compound	symmetry	system	functional	remark	result	measured
InCuSiS4	I-4, no. 82	(1 0 0) face	r2SCAN	may be polar	surface energy σ 0.84 J m⁻²	-
orthorhombic GaLaO3	Pnma, no. 62	-	a photodiode's simulation (drift-diffusion, with HSE06's gap and AMSET on r²SCAN's bands)	for evenly absorbed light, since the calculation absorbs none	photodiode 3 dB bandwidth 2.28 GHz; saturation photocurrent density 1690.8 A/cm²	-
GaHg2CuS4	I-42m, no. 121	temperature: 300, mass of: Hg, mass: 66.6	Boltzmann equation in r²SCAN, with Hg's mass set to 66.6	-	wave-like tunneling fraction of the lattice thermal conductivity at room temperature from the Boltzmann transport equation in r2SCAN with the mass of one element altered 13.31 %; r2SCAN BTE 4ph share of heat-carrying phonon scattering at room temperature with mass substitution on one element 42.0 %; Λ50 at room temperature (phonon BTE, r2SCAN, mass of one element changed) 19.0 nm; a-axis lattice thermal conductivity κ_lat at room temperature with mass substitution on one element (r2SCAN, phonon BTE) 1.60 W/(m·K); b-axis lattice thermal conductivity at room temperature (BTE, r2SCAN) with the atomic mass of one element changed 1.60 W/(m·K); r²SCAN Boltzmann transport lattice thermal conductivity κ_lat along c at room temperature with an artificial mass for one element 1.17 W/(m·K)	-
Nb2InO6	C2/m, no. 12	-	r2SCAN	-	degree of current spin polarization (negative when minority-spin dominated) 0.00 %; lowest plasma frequency ωp along any direction 1.04 eV; highest Drude plasma frequency along any direction 2.00 eV; electron mean free path–resistivity product λρ_0 41.7 10⁻¹⁶ Ω m²; ρλ figure of merit along the optimum axis 24.0 10⁻¹⁶ Ω m²; ρλ along the worst axis 90.7 10⁻¹⁶ Ω m²	-
BeCaO2	P3121, no. 152	-	HSE06	-	calculated band gap Eg 6.88 eV	-
ZnGaAsS	R3m	-	strained cells' levels (r²SCAN, without spin-orbit coupling)	-	valence-band deformation potential 3.3 eV	-
SnInO3	P-31m, no. 162	-	HSE06	-	calculated band gap Eg 2.38 eV	-
cubic GeTe	Fm-3m, no. 225	(1 0 0) face	r²SCAN+rVV10	-	surface energy σ 0.36 J m⁻²	-
stannite ZnCu2GeS4	I-42m, no. 121	-	r²SCAN, from the elastic constants	-	vL (polycrystal) 5.49 km s⁻¹; shear-wave speed in the polycrystal 2.90 km s⁻¹; θD from the elastic constants Cij 361 K	Debye temperature 340 K (polycrystal, from elastic constants, from ultrasonic pulse-echo speeds of sound)
Mn2Co3Si	P-3m1	(10-12) surface	r2SCAN	-	electron work function 4.58 eV	-
InCdPS	R3m, no. 160	-	AMSET without the carriers' screening of phonons (r²SCAN's bands fitted to HSE06's, with spin-orbit coupling)	-	polar optical phonon (POP) fraction of intrinsic hole scattering at 600 K 94 %; AMSET peak σS² along the most favorable axis divided by σS² along the least favorable axis at equal p-type doping and 600 K 4.1; doping-optimised p-type AMSET power factor along the most favourable axis at 600 K 18.0 μW/(cm K²); electrical conductivity σ computed with AMSET for 10¹⁹ cm⁻³ hole doping at 600 K 29 S/cm; AMSET carrier mobility at a p-type doping level of 10¹⁹ cm⁻³ and T = 600 K 18 cm2/V·s	-
PtBaLi2	R3m, no. 160	-	r2SCAN	-	total magnetic moment per atom 0.00 Bohr magnetons per atom	-
Al9Cu3Na	C2/m, no. 12	-	r2SCAN	-	shear modulus 44 GPa; E-modulus 114 GPa	-
Ni5Zn2Sn	I4/mmm	-	the Boltzmann equation for a metal (on r²SCAN's electron-phonon coupling, with PBEsol's spin-orbit correction)	-	electron mean free path λ at room temperature (r2SCAN, with any SOC correction) 11.3 nm; phonon-limited electrical resistivity at room temperature (r2SCAN, including any spin-orbit correction) 9.58 μΩ·cm; ρ(300 K) for 8 nm × 8 nm wire (r2SCAN, SOC-corrected where applicable) 16.6 μΩ·cm; electron mean free time in the Drude model at room temperature 21.9 fs; resistivity along the most resistive direction divided by that along the least resistive (r²SCAN, any spin-orbit correction included) 1.54; ρph(300 K) along the best-conducting direction (r2SCAN, SOC-corrected where applicable) 7.33 μΩ·cm	-
Ca5Sb2Te2	Cmce, no. 64	-	r2SCAN	-	a-axis lattice thermal conductivity at room temperature (r2SCAN, phonon BTE) 1.00 W/(m·K); b-axis κl at room temperature obtained by solving the BTE with the r²SCAN functional 0.83 W/(m·K); c-axis κ_lat at room temperature from first-principles Boltzmann transport (r²SCAN) 0.98 W/(m·K); Λ50 at room temperature (phonon BTE, r2SCAN) 13.0 nm; average lattice thermal conductivity κL at room temperature without isotope scattering (Boltzmann transport equation, r2SCAN) 0.94 W/(m·K); τ_4ph⁻¹/τ_tot⁻¹ for heat-carrying modes (r2SCAN-BTE, T = 300 K) 11.0 %	-
CaThNb2O8	C2	-	r2SCAN	-	r²SCAN fraction of the positive part of CTE(300 K) compensated by modes with γi < 0 0.00 %; direction-averaged CLTE at room temperature (full QHA with r2SCAN) 14.1 10⁻⁶/K; r2SCAN thermal pressure coefficient between 300 and 1000 K 4.74 MPa/K	-
wurtzite GaP	P63mc, no. 186	(11-20) face	r2SCAN	-	surface energy σ 0.80 J m⁻²	GaP (F-43m): surface energy 1.5 J/m² (single crystal, (110) face, indentation bend fracture)
NdB	Cmcm	-	rev-vdW-DF2	-	ΔHf -0.34 eV per atom	-
NbAs	Pnma, no. 62	-	r2SCAN	-	V/N 18.1 Å3/atom	NbAs (I41md): volume 17.39 Å³/atom (diffraction)
Ca2CdAs2	Cmc21	-	r2SCAN	-	bulk modulus B 47 GPa	-
zincblende GeSi	-	-	MPB, on r²SCAN with the gap of HSE06	-	minimum waveguide pitch (two guides, λ = 1550 nm) 974 nm	-
orthorhombic CuGeO3	-	-	r²SCAN+U+rVV10	-	V/N 11.6 Å3/atom	volume 11.98 Å³/atom (diffraction)
Pd5Ge	C2/m, no. 12	-	r²SCAN+rVV10	-	total magnetic moment per atom 0.00 Bohr magnetons per atom	-
ZnYb2Se4	Fd-3m, no. 227	-	HSE06	-	calculated direct band gap 1.21 eV	-
Cd2PbSiP4	I-4	-	r2SCAN	-	V/N 24.1 Å3/atom	-
La2ReO5	I4/m	-	r2SCAN	-	maximum over directions of the r2SCAN lattice thermal conductivity (LTC) at room temperature 6.25 W/(m·K)	-
α-TaBiO4	-	-	HSE06, on the structure from r²SCANh	-	ε∞ (HSE06) 4.98	-
Zn2SrP2	P-3m1, no. 164	-	Boltzmann equation in r²SCAN+rVV10	-	wave-like tunneling fraction of the lattice thermal conductivity at room temperature from the Boltzmann transport equation with r2SCAN 1.24 %; anisotropy factor κ_lat(max)/κ_lat(min) at room temperature from the BTE with the r2SCAN meta-GGA 1.56; lattice thermal conductivity along the least conductive direction at room temperature (BTE, r2SCAN) 6.56 W/(m·K); ⟨Γ/ω⟩ (phonon BTE, r2SCAN, 300 K) 1.97 %; average κ_lat (r2SCAN+vdW, 300 K) 9.02 W/(m·K)	-
fcc In	-	(1 1 0) face	r²SCAN+rVV10	-	surface energy σ 0.56 J m⁻²	In (I4/mmm): mean surface energy 0.63 J/m² (generally measured just below the melting point)
Aurivillius-phase Ta2Bi2CaO9	Cmc21, no. 36	-	r²SCAN with the gap of HSE06, with independent particles	-	film extinction coefficient at 248 nm 0.13; Re(ñ) of the film at 248 nm 2.99	-
Al2MgS4	R-3m, no. 166	(0001) face	r²SCAN+rVV10	-	surface energy σ 0.12 J m⁻²	-
spinel Co2MgO4	-	(1 0 0) face, spin polarisation off	r2SCAN	-	ionization energy 4.87 eV	-